r2SCAN meta-GGA run on RbTaTe3 in C2221 finished: heat of formation = -0.72 eV/atom
HSE06 hybrid DFT run on Tl2PbMgTe4 in I-42m finished: volume = 33.9 A^3/atom
r2SCAN meta-GGA run on KY2NbO6 in Pnnm finished: volume = 14.5 A^3/atom
DD-r2SCANH with spin-orbit coupling run on CsHgOBr in Cmcm finished: smallest vertical gap relative to the band gap E_g, both from DD-r2SCANH = 0.22 eV
r2SCAN+rVV10 run on AgHgAsS3 in Cc finished: G-modulus = 17 GPa, elastic modulus = 44 GPa
DFT-LDA run on Ti2O3F2 in Cmmm, compare: mixture finished: band gap calculated within the local density approximation = 2.60 eV
r2SCAN meta-GGA run on CuReO4Cl in Pmmn finished: heat of formation = -1.36 eV/atom
r2SCAN+U run on NiCoMnF6 in P42nm finished: max. atomic moment = 4.24 μ_B, magnetic polarization J = 0.00 T, E(lowest non-FM order) − E(FM) = -22 meV per magnetic atom
HSE06 hybrid DFT run on Ca3Mg3Sb4 in R3m finished: calculated direct gap E_g^dir = 1.88 eV
DFT (PBE) run on Li2MgGa in F-43m finished: density = 2.57 g/cm^3, formation energy with respect to competing phases = -13 meV/atom, atomization energy per atom = 2.08 eV/atom, DOS at the Fermi level = 0.29 per eV per atom
HSE06 hybrid DFT run on Ba2SrMoO6 in Fm-3m finished: calculated E_g = 3.47 eV
r2SCAN meta-GGA run on TiNbGaC in R-3m finished: density = 6.60 g/cm^3, formation energy with respect to competing phases = 68 meV/atom, atomization energy per atom = 6.08 eV/atom, DOS at the Fermi level = 0.36 per eV per atom
r2SCAN meta-GGA run on LiY2Ge in Fm-3m finished: heat of formation = -0.47 eV/atom
r2SCAN meta-GGA run on UFeGa5 in P4/mmm finished: heat of formation = -0.31 eV/atom
r2SCAN+D3 run on ZrI2 (zirconium diiodide) in R-3 finished: volume = 34.3 A^3/atom; vs measured: ZrI2 (P21/m): volume = 31.61 Å³/atom (diffraction)
r2SCAN meta-GGA run on NdMn4Al8 in I4/mmm finished: density = 4.67 g/cm^3, formation energy with respect to competing phases = 9 meV/atom, DOS at the Fermi level = 0.32 per eV per atom
a learned potential, on a structure that the potential relaxed and DFT didn't run on Y2Co9Ni6Cu2 in R-3m finished: V_MLIP (MLIP-relaxed geometry, not DFT-relaxed) = 12.59 A^3/atom, E_f (MLIP energy and geometry, not DFT-relaxed) = -0.134 eV/atom, MLIP energy above competing phases (MLIP-relaxed structure, no DFT relaxation) = 38 meV/atom
HSE06 hybrid DFT run on Na2Mn2MoN4 in I-42m finished: calculated E_g = 1.88 eV
r2SCAN meta-GGA run on Mg2SnS4 in I-42m finished: optical dielectric constant calculated with r2SCAN = 4.25
DFT (PBE) run on K3TbF6 in P21/c finished: heat of formation = -3.33 eV/atom
r2SCAN meta-GGA run on Fe3Ni3Ge2 in R3m (remark: the magnetic order is undecided) finished: magnetic moment per atom = 0.00 μB per atom
r2SCAN+U run on PdMoF5 in Amm2 finished: density = 4.21 g/cm^3, formation energy with respect to competing phases = 167 meV/atom
r2SCAN meta-GGA run on CuCo3Os4O12 in Im-3 finished: max. atomic moment = 1.95 μ_B, magnetic polarization J = 0.00 T, Fermi-level spin polarization magnitude = 85 %
r2SCAN+U run on Fe2UO6 in P42/mnm finished: current spin polarization P (maximized over direction) = 0.0 %, largest altermagnetic band splitting = 0.00 eV, average altermagnetic (AM) splitting of opposite-spin bands = 0.000 eV, energy of the lowest non-altermagnetic order relative to the lowest altermagnetic order = -11.0 meV per magnetic atom